Calculated properties

hybrid DFT (HSE06) run on CeMnCl6 (P2/c) finished: volume = 27.8 Å3/atom
r2SCAN+rVV10 run on MgIrAs2Se6 (P21) finished: volume = 23.1 Å3/atom
DFT (r2SCAN) run on Ga5Ge3 (C2/m) finished: volume = 21.5 Å3/atom
r2SCAN+U run on FeScO3 (P63/mmc) finished: volume = 11.3 Å3/atom
DFT (r2SCAN) run on Zr3CoZn (Pnn2) finished: volume = 18.6 Å3/atom
r2SCAN+U run on Ti2GeO3 (P4/mmm) finished: volume = 12.9 Å3/atom
DFT (PBEsol) run on La2PtGe2 (I41md) finished: volume = 23.9 Å3/atom
DFT (r2SCAN) run on HfV6Rh (P4mm) finished: volume = 14.6 Å3/atom
DFT (r2SCAN) run on BaLa5Ir3 (Pnma) finished: volume = 35.4 Å3/atom
DFT (r2SCAN) run on BaZrN2 (I-42d) finished: volume = 19.4 Å3/atom
r2SCAN+U+rVV10 run on V(AsO4)F (C2/m) finished: volume = 13.3 Å3/atom
r2SCAN+rVV10 run on ScGaTe2Se (Cmc21) finished: volume = 29.0 Å3/atom
DFT (r2SCAN) run on Rh2BeSi (Fm-3m) finished: volume = 11.5 Å3/atom
rev-vdW-DF2 run on LaSbS (P4/nmm) finished: volume = 26.2 Å3/atom
DFT (r2SCAN) run on HfTi2O6 (P42/mnm) finished: volume = 11.1 Å3/atom
r2SCAN+rVV10 run on FeSc2TaS6 (R3) finished: volume = 19.3 Å3/atom
r2SCAN+U run on InGaV2O6 (Ibca) finished: volume = 11.0 Å3/atom
DFT (r2SCAN) run on Ir4Ge3 (I-43d), ISPIN = 1 finished: volume = 15.2 Å3/atom
DFT (r2SCAN) run on MgTi2Se4 (Fd-3m) finished: volume = 23.1 Å3/atom
r2SCAN+rVV10 run on Zn2GaO3(NO3) (P21/c) finished: volume = 11.4 Å3/atom
DFT (r2SCAN) run on Au2RuO6 (P42/nnm) finished: volume = 12.8 Å3/atom
r2SCAN+U run on MgNiZrO4 (Pmma) finished: volume = 11.5 Å3/atom
r2SCAN+rVV10 run on ZnBe2S3 (P61) finished: volume = 15.9 Å3/atom
PBE0 run on diboron trioxide (P32) finished: volume = 7.3 Å3/atom; vs experimental value: B2O3 (P3121): volume 9.05 Å³/atom (diffraction)